Calculated properties

We ran PBE+D3(BJ) on ReSSe (space group P-6m2, #187) and found that its volume is 17.7 Å³ per atom. As measured, unstrained Mo2N (I41/amd) has a volume of 11.76 Å³/atom (diffraction). We ran GGA-PBEsol on Mo2N (space group I41/amd) (-3% biaxial strain in the (001) plane) and found that its volume is 11.4 Å³ per atom. When CoCu2Pt2 (space group R3m, #160) is calculated with EAM (force field) (remark: without LO-TO splitting), the highest zone-center phonon is 267 cm⁻¹. We ran GLLB-SC on C2SiZr (space group P63mc, #186) ((0001)-plane biaxial strain: -1%) and found that its hole mass (harmonic mean over directions) is 0.730 m_e. We ran GGA-PBEsol on LuAuSn (space group P63mc) and found that its density of states at the Fermi level is 0.147 states/eV per atom. When B2 AgMg (space group Pm-3m) is calculated with MACE-MPA-0 (machine-learned potential), the longitudinal speed of sound in a polycrystal is 3.871 km/s, the transverse speed of sound in a polycrystal is 1.986 km/s and the elastic Debye temperature is 250.3 K. When GaIn3SSe3 (space group P3m1, #156) is calculated with r2SCAN+D3(BJ), the volume is 27.5 Å³ per atom. We ran PET-OMAD-S (machine-learned potential) on CGePbSn (space group P-4m2, #115) ((001)-plane biaxial strain: -2.4%) and found that its energy relative to the unstrained cell is 7.171 meV/atom and its mean in-plane stress, positive in tension is -2.109 GPa. We ran GGA-PBEsol on Ca3GeSe4 (space group Pm-3m, #221) and found that its volume is 24.5 Å³ per atom. When InN8Sc6Y (space group Pmm2, #25) ((001)-plane biaxial strain: +0.75%) is calculated with GGA-PBE, the hole mass (harmonic mean over directions) is 0.399 m_e, the energy relative to the unstrained cell is 1.656 meV/atom and the mean in-plane stress, positive in tension is 3.079 GPa. When Ge2O6TiZr (space group Pmm2, #25) is calculated with SevenNet-0 (machine-learned potential), the lowest optical phonon at the zone centre (negative if imaginary) is -188.8 cm⁻¹. When Fe2Mn3Ni3 (space group Pmmm) is calculated with GGA-PBEsol (remark: doubtful), the magnetic moment is 0.90 μB per atom. When FeMnNi5Pt (space group P4/mmm, #123) is calculated with MACE-MPA-0 (machine-learned potential), the shear modulus (Hill average) is 99.94 GPa, the Young's modulus (Hill average) is 256.2 GPa, the elastic constant C11 is 281.1 GPa, the elastic constant C12 is 153.1 GPa, the elastic constant C13 is 151.3 GPa and the elastic constant C33 is 287.2 GPa. We ran MACE-MPA-0 (machine-learned potential) on AuSbTe2 (space group R3m, #160) and found that its formation energy is -0.11 eV per atom. We ran SevenNet-0 (machine-learned potential) on LuO7ScSi2 (space group C2, #5) and found that its lowest optical phonon at the zone centre (negative if imaginary) is 115.3 cm⁻¹. We ran PET-OMAD-S (machine-learned potential) on Mo2Ta2W (space group Fmmm, #69) and found that its volume is 16.2 Å³ per atom. We ran PBE+D3(BJ) on Br6K5Rb (space group C2/m, #12) and found that its lowest optical phonon at the zone centre (negative if imaginary) is 54.69 cm⁻¹. In experiments on BiClTe (P63mc), the band gap is 0.77 eV (an absorption edge that doping may raise slightly, at 5 K, by infrared transmission, on thin flakes). When BiClTe (space group P63mc, #186) ((0001)-plane biaxial strain: +1.6%) is calculated with GW (G0W0 from LDA), the calculated band gap is 1.56 eV. We ran optB86b-vdW on a 2D form of MoS2Se2W (biaxially strained in plane by +2.25%) and found that its electron affinity is 4.45 eV. When GePb3Sn2 (space group P3m1, #156) is calculated with PET-MAD-S 1.6 (machine-learned potential), the elastic constant C44 is 14.02 GPa, the Poisson's ratio (Hill average) is 0.324, the longitudinal speed of sound in a polycrystal is 2.899 km/s, the transverse speed of sound in a polycrystal is 1.481 km/s and the elastic Debye temperature is 149.0 K. When Cs2LiS4V (space group Fddd, #70) (+1.2% [010] uniaxial strain) is calculated with GLLB-SC, the electron effective mass is 1.85 electron masses. We ran PET-MAD-S 1.6 (machine-learned potential) on cubic Laves phase Au2Na (ε_biax = -1.5% in the (001) plane, all other strains zero) (remark: without LO-TO splitting) and found that its highest zone-center phonon is 214 cm⁻¹. We ran DFT-LDA on a 2D form of GeSSe (in the unit cell of SnSSe) and found that its calculated band gap is 0.23 eV. We ran r2SCAN meta-GGA on InB2AlN4 (space group P-4m2) and found that its density is 5.049 g/cm³, its mean distance to the nearest neighbour is 1.737 Å, its lattice constant a is 2.868 Å, its lattice constant c is 8.776 Å and its mean distance from the B site to its 4 nearest neighbours is 1.662 Å. As measured, GaP0.5As0.5 (alloy, F-43m) has a smallest direct gap of 2.04 eV (polycrystal, 1e+17 carriers per cm³, 300 K, electroreflectance). We ran GW (G0W0 from PBE) on AsGa2P (space group Pmn21, #31) (ε_biax = +2% in the (001) plane, all other strains zero) and found that its calculated smallest direct gap is 1.490 eV. We ran rev-vdW-DF2 on AsO4P (space group Pnma, #62) (ε_biax = -2.4% in the (001) plane, all other strains zero) and found that its hole mass (harmonic mean over directions) is 2.758 m_e. When CGe4Si4Sn (space group R3m, #160) is calculated with GFN1-xTB (tight binding), the volume is 21.1 Å³ per atom. When TaMo3S8 (space group P-6m2) (+4.5% uniaxial strain along [0001]) is calculated with DFT-LDA, the calculated band gap is 0.00 eV. We ran GFN1-xTB (tight binding) on AlGa3In2P6 (space group Cm, #8) (+3% [010] uniaxial strain) and found that its energy relative to the unstrained cell is 5.946 meV/atom and its uniaxial stress, positive in tension is 2.696 GPa. We ran GGA-PBE on a sheet of Hf2ZrS4Se2 (+1.6% uniaxial strain along a shortest lattice vector) and found that its ionization energy is 6.10 eV. We ran PET-MAD-S 1.6 (machine-learned potential) on β-Ge3N4 ((0001)-plane biaxial strain: +0.75%) and found that its volume is 12.5 Å³ per atom. We ran SevenNet-l3i5 (machine-learned potential) on Cr4S3Se3 (space group R3) and found that its volume is 18.8 Å³ per atom.